Within DFT (r2SCAN), γ-CuTi-type TiAg is found to have a volume of 16.9 Å³ per atom. When TiAg (P4/mmm) is measured, the volume is 17.17 Å³/atom (diffraction).
TiV(PO4)2 (C2/m) was studied in r²SCAN+U, where its volume equals 11.0 Å³ per atom.
KGdThTe6 (Amm2) was studied in r²SCAN+rVV10, where its volume equals 35.8 Å³ per atom.
Within r²SCAN+D4, telluronevskite (Bi3TeSe2) is found to have a volume of 32.0 Å³ per atom.
LuSF (R-3m, no. 166) was studied in hybrid DFT (HSE06), where its volume equals 18.6 Å³ per atom. Measurements on LuSF (R-3m) find a volume of 18.72 Å³/atom (diffraction).
KInTe2 (I4/mcm, no. 140) was studied in DFT (r2SCAN), where its volume equals 35.2 Å³ per atom. Measurements on it find a volume of 33.78 Å³/atom (296 K, diffraction).
Within hybrid DFT (HSE06), pre-perovskite lead titanium oxide (I4/m, no. 87) is found to have a volume of 14.8 Å³ per atom. Measurements on PbTiO3 (I4/m) find a volume of 14.65 Å³/atom (293 K, diffraction).
Within r²SCAN+rVV10, InSe3 (P1, no. 1) is found to have a volume of 29.0 Å³ per atom.